Simulation summary

Compound  Symmetry  System  Functional  Remark  Result  lab value
LiV2O4 spinel  -  under uniaxial strain of -1.5% in the [001] direction  CHGNet 0.3.0 (machine-learned potential)  -  cell volume per atom 11 Å3/atom  unstrained LiV2O4 (Fd-3m): volume = 10.00 Å³/atom (295 K, diffraction)
ZrTe2 (zirconium ditelluride)  P-3m1, no. 164  -  PBE+D3(BJ)  without LO-TO splitting  highest-frequency Γ mode without LO–TO splitting 226 cm⁻¹  -